[DFT (PBEsol)] tetragonal CdCoO₃ (P4/mmm), started as P4/mbm: mean atomic volume = 10.2 Å3/atom
[PET-OMAD-S (machine-learned potential)] Si5Ge4Sn (R3m), +0.8% biaxial strain in the (0001) plane: mean atomic volume = 22.6 Å3/atom
[PET-MAD-S 1.6+D3(BJ) (machine-learned potential)] monoclinic TiSi₂O₆ (C2): mean atomic volume = 13.9 Å3/atom
[DFT (PBE)] cinnabar-type cadmium(II) telluride (P3₂21): mean atomic volume = 32.3 Å3/atom; vs expt.: CdTe (F-43m): volume = 34.01 Å³/atom (diffraction)
[DFT (PBE)] tetragonal Zn₃PbSn₂P₆ (P4̄m2), -1.2% biaxial strain in the (100) plane: mean atomic volume = 23.3 Å3/atom
[DFT-LDA] cubic nickel (Fm3̄m): mean atomic volume = 10.1 Å3/atom; vs expt.: volume = 10.94 Å³/atom (293 K, diffraction)
[PET-MAD-S 1.6 (machine-learned potential)] cubic Hf₄CN₃ (Pm3̄m), -1% biaxial strain in the (001) plane: mean atomic volume = 11.7 Å3/atom
[DFT (PBEsol)] cubic Cu₆AsPO₈ (P23): mean atomic volume = 10.9 Å3/atom
[PBE+D3(BJ)] BiSbTe3 (P21/m), +1% biaxial strain in the (001) plane: mean atomic volume = 33.2 Å3/atom
[DFT (PBE)] tetragonal Ba₂ZrTiO₆ (P4/mmm): mean atomic volume = 14.1 Å3/atom
[PBE+D3(BJ)] PtSSe (P-3m1), P-3m1 order with 25% unlike pairs: mean atomic volume = 18.5 Å3/atom
[MACE-MPA-0 (machine-learned potential)] orthorhombic Ti₂GeO₆ (C222): mean atomic volume = 19.2 Å3/atom